First-principles data

compound & symmetry & theory & remark & result & observed \\
\hline
Ba16SrCu8Te7O48 & P4/mmm & r²SCAN+U & the magnetic order is undecided & highest magnetic moment on any atom 0.72 μB; μ_0M 0.00 T; magnitude of the spin polarization at the Fermi level 0.00 %; FM stabilisation energy against the most favourable competing order -23 meV per magnetic atom & - \\
Ca6TaO8 & Fm-3m & DFT (r2SCAN) & the magnetic order is undecided & highest magnetic moment on any atom 0.07 μB; μ_0M 0.01 T; magnitude of the spin polarization at the Fermi level 19 % & - \\
manganese nickel germanide MnNiGe & P-62m & DFT (r2SCAN) & - & highest magnetic moment on any atom 3.63 μB; μ_0M 1.03 T; magnitude of the spin polarization at the Fermi level 12 %; FM stabilisation energy against the most favourable competing order 7 meV per magnetic atom & - \\
AuGe7V16O48 & P1 & r²SCAN+U & the magnetic order is undecided & highest magnetic moment on any atom 0.81 μB; μ_0M 0.02 T; FM stabilisation energy against the most favourable competing order -1 meV per magnetic atom & - \\
Ac2CoGe & R3m & r²SCAN+rVV10 & - & highest magnetic moment on any atom 1.14 μB; μ_0M 0.07 T; magnitude of the spin polarization at the Fermi level 46 %; FM stabilisation energy against the most favourable competing order 10 meV per magnetic atom & - \\
NaCa13Cm(O2)15 & I4 & DFT (r2SCAN) & the magnetic order is undecided & highest magnetic moment on any atom 6.30 μB; μ_0M 0.15 T; FM stabilisation energy against the most favourable competing order 0.0 meV per magnetic atom & - \\
ZrCo3 intermetallic & Cmcm & DFT (r2SCAN) & - & highest magnetic moment on any atom 1.75 μB; μ_0M 0.89 T; magnitude of the spin polarization at the Fermi level 46 %; FM stabilisation energy against the most favourable competing order 56 meV per magnetic atom & - \\
Ba3NTe & P63/mmc & DFT (r2SCAN) & the magnetic order is undecided & highest magnetic moment on any atom 0.02 μB; μ_0M 0.03 T; magnitude of the spin polarization at the Fermi level 11 % & - \\
Pa2CuAu3 intermetallic & Imm2 & DFT (r2SCAN) & - & highest magnetic moment on any atom 0.83 μB; μ_0M 0.00 T; magnitude of the spin polarization at the Fermi level 0.00 %; FM stabilisation energy against the most favourable competing order -6 meV per magnetic atom & - \\
FePd3Pb intermetallic & I4/mmm & DFT (r2SCAN) & the magnetic order is undecided & highest magnetic moment on any atom 3.43 μB; μ_0M 0.00 T; magnitude of the spin polarization at the Fermi level 0.00 %; FM stabilisation energy against the most favourable competing order -4 meV per magnetic atom & - \\
Hf3Ti5V intermetallic & P-62m & DFT (r2SCAN) & - & highest magnetic moment on any atom 1.92 μB; μ_0M 0.06 T; magnitude of the spin polarization at the Fermi level 31 % & - \\
cesium indium telluride CsIn2Te4 & I422 & r²SCAN+rVV10 & the magnetic order is undecided & highest magnetic moment on any atom 0.12 μB; μ_0M 0.04 T; magnitude of the spin polarization at the Fermi level 67 %; FM stabilisation energy against the most favourable competing order 3 meV per magnetic atom & - \\
lanthanum manganese oxide La4Mn3O12 & C2/m & DFT (r2SCAN) & - & highest magnetic moment on any atom 2.43 μB; μ_0M 0.00 T; FM stabilisation energy against the most favourable competing order -19 meV per magnetic atom & - \\
dicalcium ruthenate (Ca2RuO4) & Pbca & DFT (r2SCAN) & - & highest magnetic moment on any atom 1.10 μB; μ_0M 0.00 T; FM stabilisation energy against the most favourable competing order -2 meV per magnetic atom & ordered moment 1.3 μB (for Ru, by neutron diffraction, on a powder) \\
zinc manganese oxide ZnMnO2 & Pna21 & DFT (r2SCAN) & - & highest magnetic moment on any atom 3.93 μB; μ_0M 0.00 T; FM stabilisation energy against the most favourable competing order -121 meV per magnetic atom & - \\
Fe2Sc3Ga2O10 & R-3m & DFT (r2SCAN) & the magnetic order is undecided & highest magnetic moment on any atom 3.46 μB; μ_0M 0.00 T & - \\